When MgPb (P4/mmm) (+2.4% biaxial strain in the (001) plane) is calculated with PBE, the volume is 26.5 Å³ per atom. When Ba2LaFe3O9 (P-3m1) is calculated with LDA, the volume is 11.2 Å³ per atom. We ran PBE on Mg2ZnN2 (I4/mmm) and found that its volume is 12.3 Å³ per atom. We ran r²SCAN+rVV10 on B20 CoGe (P2$_{1}$3) and found that its volume is 12.0 Å³ per atom. We ran PBEsol on 3R-LiTiS2 (R-3m) and found that its volume is 15.3 Å³ per atom. When LiTiS2 (P-3m1) is measured, the volume is 16.03 Å³/atom (diffraction). When Fe$_{4}$Co$_{3}$Ni (I4/mmm) (+2.4% biaxial strain in the (100) plane) is calculated with EAM (force field), the volume is 11.8 Å³ per atom. We ran PET-OMAD-S+D3(BJ) (machine-learned potential) on Sb$_{2}$As$_{2}$Se$_{3}$Te$_{3}$ (Pm) (+2.4% uniaxial strain along [100]) and found that its volume is 25.7 Å³ per atom. When W$_{2}$MoReS$_{8}$ (P$\bar{6}$m2) is calculated with PBE+D3(BJ), the volume is 17.2 Å³ per atom. When PHF$_{2}$ (P2$_{1}$2$_{1}$2$_{1}$) (-0.75% biaxial strain in the (001) plane) is calculated with PET-OMat-S+D3(BJ) (machine-learned potential), the volume is 12.7 Å³ per atom. We ran PBE on BaCaZr2O6 (P4/mmm) (at 10 GPa) and found that its volume is 13.7 Å³ per atom. When Mo$_{3}$Si$_{5}$C$_{8}$ (P3m1) (+1% biaxial strain in the (10-10) plane) is calculated with LDA, the volume is 11.1 Å³ per atom. We ran PBE on Ni2GaAl2 (P3m1) and found that its volume is 14.0 Å³ per atom. We ran PBE on Nd$_{3}$FeGaSe$_{7}$ (P6$_{3}$) and found that its volume is 25.1 Å³ per atom. In the lab, it shows a volume of 24.27 Å³/atom (293 K, diffraction). When CaF2 (Fm-3m) is calculated with PET-MAD-S 1.6 (machine-learned potential), the volume is 13.5 Å³ per atom. Experiment gives CaF2 (Fm-3m) a volume of 13.59 Å³/atom (298 K, diffraction). When wurtzite AlP is calculated with GFN1-xTB (tight binding), the volume is 21.5 Å³ per atom. We ran PBEsol on InGa2P3 (P3m1) (at 1.5 GPa) and found that its volume is 21.4 Å³ per atom.